Computed values

## brownmillerite-type Ca2MnFeO5
r²SCAN + spin-orbit coupling results
orbital moments (spins along b, Fe): 0.017 μB
orbital moments (spins along a, Mn): -0.002 μB
orbital moments (spins along a, Fe): 0.018 μB

## GST124 [R3m], H interstitial (H(i))
DFT-HSE06 results
remark: further charges may be stable
transition level above valence band (+1/-1): 0.10 eV
transition level below conduction band (+1/-1): 0.30 eV

## Hf2ZrRu [P4/mmm]
DFT-r2SCAN results
electrons outside the atoms per formula unit: 0.07

## Y3Fe2 [P4/mbm]
r²SCAN + spin-orbit coupling results
magnetic anisotropy constant: 0.48 MJ/m³
magnetic anisotropy energy: 0.18 meV per magnetic atom
magnetic anisotropy field: 4.0 T
magnetic hardness parameter: 2.55
bound on the energy product: 18 kJ/m³

## tungsten-zirconium metallic glass (71 at.% W and 29 at.% Zr)
DFT-r2SCAN results
remark: a learned potential made the glass
Young's modulus: 128.950 GPa

## TiCoRuSn [F-43m]
r²SCAN + spin-orbit coupling results
magnetic anisotropy constant: -0.22 MJ/m³
magnetic anisotropy energy: -0.081 meV per magnetic atom

## Ag2NiCoF7 [Imma]
r²SCAN+U results
electron mass (along c): 4.1 m_e
electron mass (along b): 12 m_e
electron mass (along a): 32 m_e

## iron(II) dihydrogen diphosphate [C2/c], at 600 K
r²SCAN+U results
lattice thermal conductivity: 2.2 W/(m K)
isotopically pure lattice thermal conductivity: 2.2 W/(m K)
lattice thermal diffusivity: 0.71 mm²/s
heat capacity weighted anharmonic linewidth percent of frequency: 5.4

## Ca4AgAuN [Cmcm]
DFT-r2SCAN results
field gradient Vzz (Au): 6.67 ×10²¹ V/m²
field gradient's asymmetry (Au): 0.13
quadrupole coupling size (Au): 88.2 MHz
highest NQR line (Au): 44.2 MHz

## Y2Fe3B6 [Cmmm]
r²SCAN + spin-orbit coupling results
magnetic anisotropy constant: 0.24 MJ/m³
magnetic anisotropy energy: 0.059 meV per magnetic atom

## Gd3Pt2Si4 [C2/m]
DFT-r2SCAN results
field gradient Vzz (Pt): 29.5 ×10²¹ V/m²
field gradient's asymmetry (Pt): 0.01

## copper(I) tetraiodomercurate(II) [P-42m]
r²SCAN+rVV10 results
field gradient Vzz (Hg): -1.95 ×10²¹ V/m²
field gradient's asymmetry (Hg): 0.00

## Li2Cu2O(SO4)2 [P4_2]
DFT-r2SCAN results
rms displacement at 298 K (O, c): 0.126 Å
rms displacement at 298 K (O, perpendicular to c): 0.119 Å

## TaVSe3 [C2/m]
r²SCAN + spin-orbit coupling results
magnetic anisotropy constant: 0.66 MJ/m³

## CaAlSiO4F [C2/c], O-on-F antisite defect (O(F))
r²SCAN with HSE06 band edges results
unpaired electrons (charge 0): 1
unpaired electrons (charge -1): 0.00

## CrN [P63/mmc]
r²SCAN + spin-orbit coupling results
orbital moments (spins along c, Cr): -0.018 μB

## CaBiSbO6 [P-31c], electrons
r²SCAN + spin-orbit coupling results
Seebeck coefficient at 900 K (doping 1e+21 per cm³): -48 μV/K

## YCo3C [Pm-3m]
DFT-r2SCAN results
spin wave stiffness: 834 meV Å²
exchange stiffness: 20 pJ/m

## TiNbO4 [I-4m2]
r²SCAN+U results
calculated band gap: 0.00 eV

## Pd2PtSb [P4/mmm]
DFT-r2SCAN results
field gradient Vzz (Pt): -20.4 ×10²¹ V/m²
field gradient's asymmetry (Pt): 0.00

## Ni3Pt2Cu3 [Pmmm]
DFT-r2SCAN results
field gradient Vzz (Pt): -2.24 ×10²¹ V/m²
field gradient's asymmetry (Pt): 0.19

## RbAs2Cl8 [C2/m]
r²SCAN+rVV10 shifted to the HSE06 gap results
refractive index at 589 nm: 1.24

## Ti6IrAl [Amm2]
DFT-r2SCAN results
field gradient Vzz (Ir): -8.73 ×10²¹ V/m²
field gradient's asymmetry (Ir): 0.10
quadrupole coupling size (Ir): 172 MHz
highest NQR line (Ir): 86.2 MHz

## BiTeBr/ZrS2 vdW heterojunction
r²SCAN+rVV10 with HSE06 band edges results
remark: this method failed a lab check: barrier for holes
hole barrier from the lower sheet into the upper: -0.084 eV

## BiAl2S4 [P4/nnc]
r²SCAN + spin-orbit coupling results
undoped Seebeck coefficient (a, 900 K): 217 μV/K

## AlCrO4 [Cmmm]
DFT-r2SCAN results
spin wave stiffness: 239 meV Å²
exchange stiffness: 1.8 pJ/m

## Ir(110)/single-layer WSSe (Se side down) junction
r²SCAN+rVV10 results
change of vacuum level on adding the sheet: -0.002 eV

## Y2CrMnSi2C [Cm]
r²SCAN + spin-orbit coupling results
magnetic anisotropy constant: 0.13 MJ/m³
magnetic anisotropy energy: 0.047 meV per magnetic atom

## PbSb2Te4 [R-3m]
r²SCAN+rVV10 results
field gradient Vzz (Sb): -0.46 ×10²¹ V/m²
field gradient's asymmetry (Sb): 0.00
quadrupole coupling size (Sb): 6.01 MHz
highest NQR line (Sb): 1.80 MHz

## NaAu3Ge [Pa-3]
DFT-r2SCAN results
field gradient Vzz (Au): -18.4 ×10²¹ V/m²
field gradient's asymmetry (Au): 0.36

## Yb3Ga5O12 [Ia-3d], at 300 K
DFT-r2SCAN results
lattice thermal conductivity: 6.8 W/(m K)
lattice thermal conductivity in 100 nm grains: 3.3 W/(m K)
lattice thermal diffusivity: 2.4 mm²/s
tunnelling percent of conductivity: 15
observed: thermal conductivity 6.5 W/(m K) (300 K)

## Cr3Fe3GeAs2 [P-62m]
r²SCAN + spin-orbit coupling results
orbital moments (spins along c, Cr): -0.005 μB
orbital moments (spins along c, Fe): 0.046 μB
orbital moments (spins along c, As): 0.003 μB
orbital moments (spins along a, Cr): -0.005 μB
orbital moments (spins along a, As): 0.002 μB